Computed values

Crystal & Symmetry & System & Theory & Remark & Result & experiment \\
\hline
YAgZnP2 & P3m1 & gap: HSE06, wavelength: 589, thickness: 500 & r2SCAN with independent particles and HSE06's gap, where absorption reaches 1 per μm & by direct transitions alone, 0.42 eV above the indirect gap & optical absorption edge taken at α = 1 μm⁻¹ 1.52 eV & - \\
BaPtIn3 intermetallic & I4mm, #107 & - & r2SCAN with the coupling to phonons & - & r2SCAN Sommerfeld coefficient 8.33 mJ/(mol K²) & - \\
samarium platinum silicide (SmPt2Si2) & P4/nmm, #129 & - & r2SCAN & 4f moments left out & total magnetic moment per atom 0.00 μ_B/atom & - \\
scandium platinum silicide (Sc5Pt9Si7) & P-6, #174 & wavelength: 633, thickness: 10 & r2SCAN & - & minimum plasma energy over polarizations 1.08 eV; principal plasma energy ratio ħω_p,mid/ħω_p,max 0.60; R at 633 nm 52 %; −ε′/ε″ (633 nm) 0.00; perceptual lightness L* 77; redness (a*) 0.00 & - \\
sodium zinc phosphide (NaZnP) & P4/nmm, #129 & - & r2SCAN & - & total magnetic moment per atom 0.00 μ_B/atom & - \\
A15 Cr3Ge & - & - & r2SCAN & - & mass per unit volume 7.43 g/cm^3; ΔE vs. competing phases 37 meV per atom; atomisation energy per atom 3.56 eV per atom; density of states at the Fermi level 0.61 per eV per atom & density 7.68 g/cm³ (cubic, theoretical) \\
SrPtIn3 intermetallic & I4mm, #107 & - & isotropic Eliashberg theory in r2SCAN & - & isotropic Eliashberg T_c (r2SCAN) 0.5 K & - \\
fcc scandium dihydride & - & - & isotropic Eliashberg theory in r2SCAN & - & superconducting T_c within the isotropic approximation to Eliashberg theory 0.0 K & - \\
KTaF6 (potassium hexafluorotantalate) & Fm-3m, #225 & - & PBEsol & - & ε_inf 1.73; lowest optical phonon frequency ω_opt(Γ) 21 cm⁻¹; highest Γ-point phonon frequency including LO–TO splitting 683 cm⁻¹ & - \\
yttrium copper zinc phosphide (YCuZnP2) & P3m1, #156 & - & r2SCAN & - & heat of formation -0.91 eV per atom & - \\
Th2CN & R-3m, #166 & - & isotropic Eliashberg theory in PBEsol & - & superconducting T_c within the isotropic approximation to Eliashberg theory 2.3 K & - \\
Tl2HgSnSe4 & I-42m & - & HSE06 & - & calculated band gap 1.13 eV & band gap 1.26 eV \\